compound	space group	system	theory	remark	result	experiment
antifluorite magnesium plumbide	-	-	r2SCAN	-	average volume per atom 26.5 Å³ per atom	volume 26.62 Å³/atom (diffraction)
α-VIr	-	-	PBEsol	-	magnetic moment per atom 0.00 μ_B/atom	-
orthorhombic neodymium gallate	-	-	r2SCAN+rVV10	without LO-TO splitting	top zone-centre optical mode 707 cm^-1	-
chalcopyrite copper gallium sulfide	-	structure relaxed at the r²SCAN level	DD-RSH-CAM with spin-orbit coupling	-	computed direct band gap 2.76 eV	band gap 2.4 eV (chalcopyrite)
BaV6O11	P6_3/mmc, No. 194	-	HSE06	-	V spin moment 1.53 μ_B	-
MnV2O4	Fd-3m, No. 227	-	PBE+D3	D3 may have made this false	elastic modulus C33 223 GPa; elastic modulus C44 43.7 GPa; elastic modulus C66 43.7 GPa	-
B2 YMg	Pm-3m, No. 221	-	revTPSS	-	bulk modulus K 43 GPa	bulk modulus 42 GPa (Voigt average from measured stiffnesses)
LiCaAlF6	P-31c	-	PBE+D3	-	elastic modulus C33 106 GPa; elastic modulus C44 49.8 GPa; elastic modulus C66 37.2 GPa	-
bismuthinite (Bi2S3)	Pnma	-	PBE	the highest polar mode's	TO phonon frequency at Γ 288 cm^-1	-
C-type gadolinia	-	-	HSEsol	-	average volume per atom 15.4 Å³ per atom	volume 15.70 Å³/atom (diffraction)
chalcopyrite copper indium telluride	-	geometry optimized at the r²SCAN+rVV10 level	CAM-B3LYP	-	computed E_g 3.28 eV	band gap 0.97 eV (single crystal, 293 K, absorption edge from transmission and reflection)
rhodium silicide	P2_1/c, No. 14	-	LAK	-	average volume per atom 13.5 Å³ per atom	volume 13.04 Å³/atom (diffraction)